Computed values

r²SCAN+U gives Cs16Li16Co7O28(BO3)F in P1 a calculated band-gap energy of 1.9 eV.

DFT-r2SCAN predicts that Sn3Ta7O20 in C2/c has a D_calc of 8.22 g/cm^3, a cohesive energy (E_coh) of 6.80 eV per atom and a DOS at EF of 0.136 per eV per atom.

DFT-HSE06 predicts that CsKZn2O3 in Cm has a formation energy of -1.3 eV per atom.

r²SCAN+rVV10 gives Ba2Sr6YbS9 in P-31m a shear modulus of elasticity of 34 GPa and an E of 85 GPa.

DFT-r2SCAN gives PdCd (100) in P4/mmm an E_vac − EF of 4.0 eV.

DFT-HSE06 gives ordered BeSe0.75S0.25 in P-43m a calculated smallest valence-to-conduction band separation at the same k-point of 3.43 eV, a D_calc of 3.88 g/cm^3 and an energy above the lowest-energy combination of other phases of 12 meV per atom.

r²SCAN+rVV10 predicts that CsY2CuTeSe3 in Cmcm has a calculated band-gap energy of 1.3 eV.

DFT-r2SCAN gives LiAlMo2N4 in Pnnm an atomic volume of 9 Å3/atom.

In experiments on AgGaTe2 (I-42d), the band gap is 1.32 eV. DFT-HSE06 gives chalcopyrite AgGaTe2 a calculated band-gap energy of 1.2 eV.

r²SCAN+rVV10, against HSE06's band edges gives interstitial hydrogen in Zn4GeTe5 in P3m1 a deepest defect level measured from the nearest band edge of 0.62 eV, an EC − ED of 0.99 eV, an acceptor transition level relative to the valence band maximum of 0.62 eV and a H⁺ interstitial formation energy at the valence band edge of 1.15 eV.

DFT-r2SCAN predicts that Co8Ir in I4/mmm has a net magnetization of 1.8 μ_B/atom.

DFT-HSE06 predicts that SrV2O5 in Pmmn has a calculated band-gap energy of 3.3 eV.